First-principles data

PbSi2N4 in I-42d | GFN1-xTB (tight binding) | elastic constant C33 196.5 GPa | elastic constant C44 79.53 GPa | Poisson's ratio (Hill average) 0.294 | longitudinal speed of sound in a polycrystal 6.053 km/s | transverse speed of sound in a polycrystal 3.270 km/s | elastic Debye temperature 467.8 K
Zn4S3Te in P3m1 | PBEsol | elastic constant C33 131.4 GPa | elastic constant C44 25.07 GPa | Poisson's ratio (Hill average) 0.305 | longitudinal speed of sound in a polycrystal 4.804 km/s | transverse speed of sound in a polycrystal 2.545 km/s | elastic Debye temperature 305.6 K
Pb2SSe in R-3m | PBEsol | elastic constant C33 81.17 GPa | elastic constant C44 49.22 GPa | Poisson's ratio (Hill average) 0.266 | longitudinal speed of sound in a polycrystal 3.495 km/s | transverse speed of sound in a polycrystal 1.973 km/s | elastic Debye temperature 217.7 K
θ-TaN in P-6m2 | PBE | elastic constant C33 806.0 GPa | elastic constant C44 233.8 GPa
SnSi4Ge5 in I-4m2 | GFN1-xTB (tight binding) | elastic constant C33 105.3 GPa | elastic constant C44 39.23 GPa | Poisson's ratio (Hill average) 0.304 | Vickers hardness (empirical estimate) 5.038 GPa | longitudinal speed of sound in a polycrystal 5.361 km/s | transverse speed of sound in a polycrystal 2.847 km/s
GaAlN2 in P4/mmm | r2SCAN | elastic constant C33 409.8 GPa | elastic constant C44 277.1 GPa
Ga2PSb in P3m1 | PBEsol | elastic constant C33 140.1 GPa | elastic constant C44 29.40 GPa | Poisson's ratio (Hill average) 0.257 | Vickers hardness (empirical estimate) 5.395 GPa | longitudinal speed of sound in a polycrystal 4.715 km/s | transverse speed of sound in a polycrystal 2.697 km/s
GaAlAsSb in P3m1, cell parameters taken from GaAlPSb | PBE+D3 | elastic constant C33 149.5 GPa | elastic constant C44 26.40 GPa | Poisson's ratio (Hill average) 0.299 | longitudinal speed of sound in a polycrystal 4.958 km/s | transverse speed of sound in a polycrystal 2.654 km/s | elastic Debye temperature 301.7 K
beta-Si3N4 in P63/m, initially P63/m | GFN1-xTB (tight binding) | elastic constant C33 377.7 GPa | elastic constant C44 71.60 GPa; vs expt.: C33 600 GPa (β), C44 124 GPa (β, whiskers)
SnSi7 in P-4m2 | r2SCAN | elastic constant C33 150.4 GPa | elastic constant C44 71.26 GPa | Poisson's ratio (Hill average) 0.220 | Vickers hardness (empirical estimate) 9.106 GPa | longitudinal speed of sound in a polycrystal 7.463 km/s | transverse speed of sound in a polycrystal 4.471 km/s
LiZnVS4 in I-4, at 0.5 GPa | PBE | elastic constant C33 48.29 GPa | elastic constant C44 13.72 GPa | Poisson's ratio (Hill average) 0.299 | longitudinal speed of sound in a polycrystal 3.911 km/s | transverse speed of sound in a polycrystal 2.093 km/s | elastic Debye temperature 246.2 K
GaAlPSb in P3m1 | r2SCAN | elastic constant C33 154.5 GPa | elastic constant C44 32.88 GPa | Poisson's ratio (Hill average) 0.247 | Vickers hardness (empirical estimate) 6.306 GPa | longitudinal speed of sound in a polycrystal 5.417 km/s | transverse speed of sound in a polycrystal 3.139 km/s
GaAlP2 in P-4m2 | r2SCAN+D3(BJ) | elastic constant C33 141.7 GPa | elastic constant C44 68.98 GPa | Poisson's ratio (Hill average) 0.258 | Vickers hardness (empirical estimate) 8.118 GPa | longitudinal speed of sound in a polycrystal 7.130 km/s | transverse speed of sound in a polycrystal 4.074 km/s
HfSSe in P3m1 | LDA | elastic constant C33 51.04 GPa | elastic constant C44 13.77 GPa
AsF5 in I4/m | PBE+D3(BJ) | elastic constant C33 178.8 GPa | elastic constant C44 8.02 GPa | Poisson's ratio (Hill average) 0.238
Ni2RhAl3 in P4/mmm | PBE | elastic constant C33 222.8 GPa | elastic constant C44 111.2 GPa | Drude plasma energy (mean over directions) 5.707 eV | Drude plasma energy (in the basal plane) 5.700 eV | Drude plasma energy (along c) 5.720 eV | resistivity times mean free path, ρλ (mean over directions) 10.15 10⁻¹⁶ Ω m²
α-quartz GeO2 in P3121 | r2SCAN | elastic constant C33 111.3 GPa | elastic constant C44 34.63 GPa | Poisson's ratio (Hill average) 0.230 | longitudinal speed of sound in a polycrystal 4.270 km/s | transverse speed of sound in a polycrystal 2.528 km/s | elastic Debye temperature 349.3 K; vs expt.: C33 118 GPa (single crystal, Brillouin scattering), C44 37 GPa (single crystal, Brillouin scattering), longitudinal speed of sound 4.1 km/s (α-quartz, polycrystal), transverse speed of sound 2.55 km/s (α-quartz, polycrystal); GeO2 (amorphous): Poisson's ratio 0.21, Debye temperature 307 K (from elastic constants, sound velocities)
Se in P3121 | RPBE+D3 (remark: doubtful: it relaxed to a cell whose proportions differ from the given one's by over 8%) | elastic constant C33 78.75 GPa | elastic constant C44 19.34 GPa | Poisson's ratio (Hill average) 0.234 | longitudinal speed of sound in a polycrystal 2.406 km/s | transverse speed of sound in a polycrystal 1.419 km/s | elastic Debye temperature 154.6 K; vs expt.: Se (amorphous): Poisson's ratio 0.343 (ultrasonic), longitudinal speed of sound 1.83 km/s, transverse speed of sound 0.96 km/s (290 K); Se (hexagonal, P3121): Debye temperature 151.7 K (calorimetric)
InGa3S4 in P3m1 | PBE+D3(BJ) | elastic constant C33 39.76 GPa | elastic constant C44 9.83 GPa | Poisson's ratio (Hill average) 0.254 | hole mass (harmonic mean over directions) 0.358 m_e
ScAlO3 in R32 | r2SCAN | elastic constant C33 339.3 GPa | elastic constant C44 108.0 GPa | Poisson's ratio (Hill average) 0.281 | longitudinal speed of sound in a polycrystal 9.644 km/s | transverse speed of sound in a polycrystal 5.323 km/s | elastic Debye temperature 818.0 K; vs expt.: ScAlO3 (perovskite, Pnma): longitudinal speed of sound 10.08 km/s (isotropic aggregate), transverse speed of sound 5.72 km/s (isotropic aggregate)
NaAlSSe in R3m | LDA | elastic constant C33 64.42 GPa | elastic constant C44 1.62 GPa | Poisson's ratio (Hill average) 0.406
AlBN2 in P3m1 | LDA | elastic constant C33 672.7 GPa | elastic constant C44 128.6 GPa
YSc2N3 in I4/mmm | BLYP | elastic constant C33 319.7 GPa | elastic constant C44 140.3 GPa | Poisson's ratio (Hill average) 0.195 | longitudinal speed of sound in a polycrystal 8.507 km/s | transverse speed of sound in a polycrystal 5.235 km/s | elastic Debye temperature 730.2 K
Al2PAs in P-4m2, on the lattice of Ga2PAs | PBEsol | elastic constant C33 122.1 GPa | elastic constant C44 55.66 GPa | Poisson's ratio (Hill average) 0.284 | longitudinal speed of sound in a polycrystal 6.738 km/s | transverse speed of sound in a polycrystal 3.699 km/s | elastic Debye temperature 442.6 K
SiSn in P-3m1 | PBE | elastic constant C33 108.8 GPa | elastic constant C44 24.18 GPa
MgZnO2 in R3m | PBEsol | elastic constant C33 220.7 GPa | elastic constant C44 35.97 GPa
wurtzite CdSe in P63mc | PBE | elastic constant C33 72.90 GPa | elastic constant C44 12.82 GPa | Poisson's ratio (Hill average) 0.352 | longitudinal speed of sound in a polycrystal 3.477 km/s | transverse speed of sound in a polycrystal 1.663 km/s | elastic Debye temperature 179.3 K; vs expt.: C33 84.3 GPa, C44 13.2 GPa, Poisson's ratio 0.37, longitudinal speed of sound 3.86 km/s (300 K), transverse speed of sound 1.622 km/s (polycrystal, 295 K, ultrasonic pulse-echo), Debye temperature 180 K
TiSiC2 in P3m1 | PBE | elastic constant C33 356.1 GPa | elastic constant C44 39.68 GPa | Poisson's ratio (Hill average) 0.315 | longitudinal speed of sound in a polycrystal 8.959 km/s | transverse speed of sound in a polycrystal 4.655 km/s | elastic Debye temperature 680.8 K
Zn2STe in R3m | PBEsol | elastic constant C33 115.5 GPa | elastic constant C44 23.20 GPa | Poisson's ratio (Hill average) 0.303 | longitudinal speed of sound in a polycrystal 4.325 km/s | transverse speed of sound in a polycrystal 2.300 km/s | elastic Debye temperature 267.3 K
ReSSe in P-6m2 | PBE+D3(BJ) | elastic constant C33 72.21 GPa | elastic constant C44 26.02 GPa
TlAlSe2 in I4/mcm | LDA | elastic constant C33 105.7 GPa | elastic constant C44 18.26 GPa | Poisson's ratio (Hill average) 0.288 | longitudinal speed of sound in a polycrystal 3.119 km/s | transverse speed of sound in a polycrystal 1.703 km/s | elastic Debye temperature 195.6 K
Mg2AsH in P4/mmm | PBEsol | elastic constant C33 156.2 GPa | elastic constant C44 26.15 GPa | Poisson's ratio (Hill average) 0.229 | longitudinal speed of sound in a polycrystal 6.004 km/s | transverse speed of sound in a polycrystal 3.558 km/s | elastic Debye temperature 464.7 K